crystal	symmetry	system	method	remark	result	experimental value
rutile-type MgF2	-	-2% equibiaxial strain in (001)	PBEsol	-	computed smallest direct gap 6.870 eV	unstrained MgF2 (P42/mnm): band gap 12.4 eV (reflectance)
ZnCdP2S6	-	two-dimensional (2D) nanosheet, strained +2% along both in-plane axes	PBE	-	mean electron effective mass 0.25 electron masses	-
Se3MoO12	P4mm, tetragonal	-	PBE	-	volume 16 Å³ per atom	-
ZnSiO3	Ibam, orthorhombic	-1.2% [001] uniaxial strain	PBE	-	longest distance from Si to its first shell of neighbours 1.636 Å; mean transverse strain 0.598 %	-
CsO3Cl	Pnma, orthorhombic	+3.6% biaxial strain parallel to (001), zero out-of-plane strain	r2SCAN	doubtful	hole mass (harmonic mean over directions) 5.807 m_e	-
Hf2GeSiO8	I-4, tetragonal	-	HSE06@PBE	-	computed smallest direct gap 6.727 eV	-
ZrSi4C5	I-4, tetragonal	-	GLLB-SC	doubtful	hole mass (harmonic mean over directions) 1.267 m_e	-
SnS	Fm-3m, cubic	cell parameters taken from SnSe	r2SCAN	-	longitudinal speed of sound in a polycrystal 3.975 km/s; transverse speed of sound in a polycrystal 2.410 km/s; elastic Debye temperature 263.9 K	unstrained SnS (Pnma): longitudinal speed of sound 3715 m/s (ultrasonic pulse echo), transverse speed of sound 1701 m/s (ultrasonic pulse echo); unstrained SnS (orthorhombic, Pnma): Debye temperature 270 K (80 K)
SnSiGe2	R3m, rhombohedral	-	PBEsol	-	volume 25 Å³ per atom	-
HgZn4Se4Te	Imm2, orthorhombic	-1.2% equibiaxial strain in (001)	Stillinger-Weber (force field)	-	volume 25 Å³ per atom	-
La2In	P63/mmc	+3% biaxial strain in the (0001) plane	PBE	-	density of states within about 0.2 eV of the Fermi level 1.661 states/eV per atom	-
Mg2TiGeO6	R3	on the lattice of Mg2SnGeO6	PBE	-	computed band gap 3.0 eV	-
Sb2S3	-	two-dimensional (2D) nanosheet, cell parameters taken from Sb2Se3	HSE06@PBE	-	computed band gap 1.5 eV	-
Hf2SnSiO8	I-4m2, tetragonal	-3% equibiaxial strain in (001)	PBE	-	volume 12 Å³ per atom	-
umangite (Cu3Se2)	-	shear strain of +6.75% between the [001] and [110] directions	PBEsol	-	density of states within about 0.2 eV of the Fermi level 0.755 states/eV per atom; energy relative to the unstrained cell 5.429 meV/atom	-
karrooite (MgTi2O5)	Cmcm	-1% biaxial strain in the (100) plane	SCAN	doubtful	mean electron effective mass 1.87 electron masses	-
InAlO3	R3c, rhombohedral	+0.5% equibiaxial strain in (10-10)	GW (G₀W₀@PBEsol)	-	computed band gap 3.8 eV	-
ScPb2NbO6	Amm2, orthorhombic	-	LAK	-	volume 15 Å³ per atom	-
wurtzite InN	P63mc, hexagonal	-2.25% equibiaxial strain in (0001)	PBEsol	-	volume 15 Å³ per atom	unstrained InN (P63mc): volume 15.39 Å³/atom (diffraction)
B2 ZrCo	-	-	LDA	-	net magnetic moment 0.1 μB per atom	-
B2 ScRu	Pm-3m, cubic	at 12 gigapascals	TPSS	without LO-TO splitting	highest zone-center phonon frequency 251 cm⁻¹	-
TiNbGe2Si2	C2, monoclinic	-	MACE-MPA-0 (machine-learned potential)	-	formation energy -0.5 eV per atom	-
PbHg2ZnTe4	P1, triclinic	-	PBEsol	-	density 7.647 g/cm³; mean distance to the nearest neighbour 2.747 Å; lattice constant a 7.815 Å; lattice constant b 8.393 Å; lattice constant c 8.842 Å	-
Cu7VAs4	C2/c, monoclinic	-	PBE	-	largest spin moment on one atom 0.000 μB	-
cubic BaZrO3	Pm-3m, cubic	+1.5% [001] uniaxial strain	PET-OMat-S (machine-learned potential)	-	volume 15 Å³ per atom	unstrained BaZrO3 (Pm-3m): volume 14.73 Å³/atom (diffraction)
LiInBr2I2	P2/m, monoclinic	+1% equibiaxial strain in (100)	PET-OMAD-S+D3(BJ) (machine-learned potential)	-	volume 29 Å³ per atom	-
diamond-cubic Ge	-	-	rev-vdW-DF2	-	shear modulus (Hill average) 40.04 GPa; Young's modulus (Hill average) 98.25 GPa; elastic constant C11 100.4 GPa; elastic constant C12 39.69 GPa; elastic constant C44 48.18 GPa; Poisson's ratio (Hill average) 0.227	shear modulus 54.5 GPa (isotropic aggregate from single-crystal data), Young's modulus 128 GPa, C11 128.5 GPa (single crystal, 298 K, adiabatic), C12 48.8 GPa (single crystal, 298 K), C44 68.3 GPa (single crystal, 300 K), Poisson's ratio 0.27 (298 K)
Pb2TeSe5	C2/c, monoclinic	-	MACE-MPA-0 (machine-learned potential)	-	volume 30 Å³ per atom	-
ThTe3	-	two-dimensional (2D) nanosheet	PBEsol	-	lowest optical phonon at the zone centre (negative if imaginary) 12.73 cm⁻¹	-
CoInNi	P3m1, trigonal	-	revPBE	doubtful: it includes the strain energy of another functional's geometry	formation energy 0.4 eV per atom	-
W2S3Se	Pmm2, orthorhombic	+2% [001] uniaxial strain	PET-OMAD-S+D3(BJ) (machine-learned potential)	-	volume 17 Å³ per atom	-
γ-TiCu	P4/nmm	-0.5% biaxial strain in the (100) plane	EAM (force field)	-	volume 15 Å³ per atom	unstrained TiCu (P4/nmm): volume 14.22 Å³/atom (diffraction)